Computed values

* tetragonal LiLaTi2O6 (I-42m), at 9 GPa: DFT-r2SCAN calculated smallest direct gap 2.691 eV
* cubic palladium (Pd) (Fm-3m), -2% isotropic strain within the (001) plane: MACE-MPA-0 (machine-learned potential) volume 15.3 Å³/atom; vs measured: unstrained Pd (Fm-3m): volume 14.75 Å³/atom (diffraction)
* 2H-silver indium oxide (P63/mmc): MACE-MPA-0 (machine-learned potential) formation energy -1.18 eV/atom
* In2GaAl3N6 (Cm): DFT-PBEsol (remark: doubtful) hole mass (harmonic mean over directions) 0.602 m_e
* ScPb2TaO6 (Amm2): DFT-PBEsol (remark: without LO-TO splitting) highest zone-center phonon frequency 742 cm-1; vs measured: ScPb2TaO6 (Fm-3m): highest zone-centre phonon 830 cm⁻¹ (Raman scattering)
* rhombohedral LaYAl2O6 (R32), +5.4% shear deformation between [1-100] and [0001]: DFT-PBE calculated smallest direct gap 3.895 eV
* rhombohedral Zn5S3SeTe (R3m), -3.6% isotropic strain within the (0001) plane: MACE-MPA-0 (machine-learned potential) volume 21.5 Å³/atom
* rhombohedral ordered Mg0.625Zn0.375O (R3m), +0.5% isotropic strain within the (0001) plane: DFT-PBE energy relative to the unstrained cell 0.448 meV/atom, mean in-plane stress, positive in tension 1.747 GPa
* half-Heusler ScAuSn: DFT-r2SCAN density 8.847 g/cm³, mean distance to the nearest neighbour 2.801 Å, lattice constant a 6.469 Å, mean distance from the Sc site to its 4 nearest neighbours 2.801 Å; vs measured: a = 6.422 Å (MgAgAs type, X-ray powder diffraction)
* rhombohedral NiO8ICl (R3): DFT (LDA) net magnetic moment 0.18 μB/atom
* tetragonal hafnium(IV) oxide (HfO2) (P42/nmc), -1.5% uniaxial strain parallel to [001]: GW (G0W0 from PBE) calculated smallest direct gap 6.286 eV; vs measured: unstrained HfO2 (monoclinic, P21/c): smallest direct gap 5.61 eV (powder, 300 K, diffuse reflectance)
* orthorhombic WCTe (Cmc21): DFT-PBE (remark: doubtful: it includes the strain energy of another functional's geometry) formation energy 0.61 eV/atom
* hexagonal Ta2Nb2TiMoN6 (P-6): SevenNet-0 (machine-learned potential) elastic constant C44 91.52 GPa, Poisson's ratio (Hill average) 0.398, longitudinal speed of sound in a polycrystal 5.946 km/s, transverse speed of sound in a polycrystal 2.449 km/s, elastic Debye temperature 365.9 K
* monoclinic CdMnSe2 (Cm): DFT (LDA) largest spin moment on one atom 4.026 μB
* cubic elemental iron (Fe) (Fm-3m): DFT-r2SCAN (remark: doubtful) volume 9.9 Å³/atom; vs measured: volume 11.58 Å³/atom (diffraction)
* rhombohedral Pd3Au3Sn2 (R-3m): r2SCAN+rVV10 (remark: doubtful: it includes the strain energy of another functional's geometry) formation energy -0.25 eV/atom
* stannic selenide (SnSe2), 2D form, ε_biax = +0.5% in plane: HSE06@PBE ionization energy 6.55 eV
* tetragonal Pb3Zr2O7 (I4/mmm): r2SCAN+rVV10 calculated smallest direct gap 2.422 eV
* orthorhombic germanium(II) sulfide: DFT (LDA) volume 19.1 Å³/atom; vs measured: volume 20.48 Å³/atom (diffraction)
* CuAl2-type chromium diantimonide, in the ferromagnetic phase: DFT-PBE density of states within about 0.4 eV of the Fermi level 0.688 states/eV per atom, spin polarisation near the Fermi level 23.07 %, largest spin moment on one atom 2.230 μB; vs measured: CrSb2 (phase not stated): ordered moment 1.94 μB (for Cr, 4 K, neutron diffraction)
* trigonal AlBNP (P3m1): DFT (LDA) (remark: doubtful: it includes the strain energy of another functional's geometry) formation energy -0.19 eV/atom
* Ga2AlP3 (P3m1): DFT-PBEsol density 3.554 g/cm³, mean distance to the nearest neighbour 2.356 Å, lattice constant a 3.852 Å, lattice constant c 9.431 Å, mean distance from the P site to its 4 nearest neighbours 2.358 Å
* beta-quartz silicon(IV) oxide, +2% isotropic strain within the (0001) plane: DFT-PBE energy relative to the unstrained cell 4.877 meV/atom, mean in-plane stress, positive in tension 2.909 GPa
* SrCd (Pm-3m): DFT-PBE (remark: doubtful) volume 33.7 Å³/atom; vs measured: volume 32.07 Å³/atom (diffraction)
* tetragonal ZrSnS4 (P-4m2): MACE-MPA-0 (machine-learned potential) (remark: without LO-TO splitting) highest zone-center phonon frequency 299 cm-1
* orthorhombic AgAuO (Cmme), +2.4% uniaxial strain parallel to [100]: DFT-PBE calculated band gap 0.48 eV
* trigonal Mo2Nb2CN3 (P3m1): MACE-MPA-0 (machine-learned potential) volume 10.7 Å³/atom
* tetragonal Pb2ZrNbO6 (P4/mmm), under biaxial strain of +2% in the (001) plane, other dimensions fixed: SevenNet-0 (machine-learned potential) energy relative to the unstrained cell 12.79 meV/atom, mean in-plane stress, positive in tension 6.727 GPa
* monoclinic ordered Sn0.5Ge0.5O2 (P2/c), -3.6% isotropic strain within the (100) plane: DFT-r2SCAN lowest optical phonon at the zone centre (negative if imaginary) 159.5 cm⁻¹, mean electronic relative permittivity 4.087, long-wavelength refractive index (mean over directions) 2.022
* rhombohedral SnSb2Te4 (R-3m), -2.4% uniaxial strain parallel to [11-20]: rev-vdW-DF2 volume 32.4 Å³/atom; vs measured: unstrained SnSb2Te4 (R-3m): volume 31.94 Å³/atom (diffraction)
* ZrSnSi2O8 (Immm): rigid-ion Morse (force field) (remark: without LO-TO splitting) highest zone-center phonon frequency 1010 cm-1
* tetragonal ordered Sn0.75Ge0.25O2 (I-42m), at 10 GPa: DFT-PBEsol calculated smallest direct gap 1.537 eV